Calculated properties

With LAK, we obtain for Al2PAs [R3m] a theoretical band gap of 2.1 eV. With PBEsol, we obtain for the (100) LiYAlSi₂ surface [Imm2, no. 44] (8.1 Å thin film) a theoretical band gap of 0.0 eV. With HSE06@PBE, we obtain for the (010) ferroelectric orthorhombic HfO₂ surface (5.0 Å thin film) a theoretical band gap of 5.2 eV. In the lab, bulk HfO2 (phase not stated) shows a band gap of 5.5 eV (approximate). With HSE06+D3(BJ), we obtain for In4Se3S [Pm] a theoretical band gap of 1.2 eV. With HSE06, we obtain for the (010) surface of HfTiO4 [P21/m] (7.3 Å film) a theoretical band gap of 5.0 eV. When HfTiO4 (orthorhombic, Pbcn) is measured, the optical gap is 3.42 eV (film, as deposited, indirect allowed transition, XPS Hf:Ti 0.48:0.52, optical absorption). Calculations on the (010) surface of RuAs4 [P21/c] (5.1 Å film) with HSE06 yield a theoretical band gap of 0.0 eV. Calculations on an isolated sheet of ZrTi₂SnTe₈ [P2/m, no. 10] (number of layers: 1) with PBE+D3(BJ) yield a theoretical band gap of 0.0 eV. With r²SCAN, we obtain for the (101̄1) BaCd₂P₂ surface [P3̄m1, no. 164] (10.3 Å thin film) a theoretical band gap of 1.4 eV. Measurements on bulk BaCd2P2 (P-3m1) find a band gap of 1.46 eV (powder, photoluminescence). With HSE06, we obtain for the (110) ordered Mg₀.₅Zn₀.₅O surface [P4/mmm, no. 123] (8.5 Å thin film) a theoretical band gap of 2.9 eV. Experimentally, Mg0.5Zn0.5O (alloy) has a band gap of 4.5 eV (film). Calculations on ScHgGaO4 [R3m] with PBE yield a theoretical band gap of 1.1 eV. With PBE, we obtain for the (11-20) surface of GaInAsSb [R3m] (6.5 Å film) a theoretical band gap of 0.2 eV. Calculations on ReNi₂In [Fm3̄m, no. 225] with PBEsol yield a theoretical band gap of 0.0 eV.